## AlGe2Sb (I-42d)
HSE06 results
volume: 26.5 Å³ per atom

## In₃Al₃PN₅ (P3m1, #156)
MS-PBEl results
calculated band gap: 0.00 eV

## CaMgSn₂O₆ (R3, #146)
LDA (VWN) results
remark: doubtful
hole mass (harmonic mean over directions): 2.986 m_e

## Mg6In2O (P4/mmm)
r²SCAN results
energy of formation: -0.62 eV per atom

## Hg₆S₂TeSe₃ (P1, #1)
r2SCAN+D3(BJ)-ATM results
energy of mixing from Hg3SSe2 and Hg3STe2 in the Cc structure: 3.364 meV/atom

## FeV (Pm-3m), -3% biaxial strain in the (001) plane, other dimensions held
PBEsol results
net moment: 0.35 μB per atom
expt.: unstrained FeV (Pm-3m): saturation moment per atom 0.41 μB (saturation magnetisation)

## AuGaI₄ (I4̄, #82)
evGW0@r2SCAN results
calculated smallest direct gap: 3.630 eV

## Ti5Cu3 (P4/mmm)
WC results
density of states within about 0.2 eV of the Fermi level: 0.839 states/eV per atom

## Ni2Ge2STe3 (R3m), on the lattice of Pb2Ge2STe3
r²SCAN results
lowest optical phonon at the zone centre (negative if imaginary): -80.22 cm⁻¹

## NbZrS₃Te (P3m1, #156)
HSE06+D3(BJ) results
density of states within about 0.2 eV of the Fermi level: 0.412 states/eV per atom
shear modulus (Hill average): 36.85 GPa
Young's modulus (Hill average): 88.50 GPa
elastic constant C11: 149.2 GPa
elastic constant C12: 32.29 GPa
elastic constant C13: 11.69 GPa

## GaNbO4 (F-43m), +0.75% uniaxial strain along [110]
LAK results
energy relative to the unstrained cell: 0.249 meV/atom
uniaxial stress, positive in tension: 0.449 GPa

## W (Pm3̄n, #223)
EAM (force field) results
remark: without LO-TO splitting
top optical phonon: 183 cm⁻¹